Mo2SSe2Te (P3m1), Br dopant on a Se site (BrSe) (site 1 of 2), 1 out of 8 | B3LYP (remark: doubtful: the moment doesn't fit the electron count, so bands are partly filled on this k-mesh) | calculated widest gap near the Fermi level: 0.236 eV | calculated gap between filled and empty levels: 0.000 eV | net spin moment of the cell: 0.500 μB | largest spin moment on one atom: 0.204 μB
Mo2W2S5Se3 (Pm), neutral antisite Mo on the W sublattice (MoW) (next to 4 S and 2 Se), 24-atom supercell | HSE06 | calculated widest gap near the Fermi level: 1.319 eV | calculated gap between filled and empty levels: 1.319 eV
C-type gadolinium sesquioxide | HSE06 | calculated widest gap near the Fermi level: 5.070 eV | calculated gap between filled and empty levels: 5.070 eV | largest spin moment on one atom: 6.870 μB [measured: band gap = 5.4 eV (at an unstated temperature)]
Al2InScN4 (I-4) | r2SCANh | calculated widest gap near the Fermi level: 3.743 eV | calculated gap between filled and empty levels: 3.743 eV
Ga2S2Te (I4_1md), neutral Li interstitial defect (Li_i), 30-atom supercell | PBEsol | calculated widest gap near the Fermi level: 1.804 eV | calculated gap between filled and empty levels: 0.000 eV
LiC (Immm) | rSCAN | calculated widest gap near the Fermi level: 3.693 eV | calculated gap between filled and empty levels: 3.693 eV
SnGe3Si2N8 (Pm) | HSE06 | calculated widest gap near the Fermi level: 3.772 eV | calculated gap between filled and empty levels: 3.772 eV
tetragonal bismuth(III) oxybromide, neutral O self-interstitial (O_i), 24-atom supercell | PBE0@PBE | calculated widest gap near the Fermi level: 3.828 eV | calculated gap between filled and empty levels: 3.828 eV [measured: undoped BiOBr (P4/nmm): band gap = 2.75 eV (indirect)]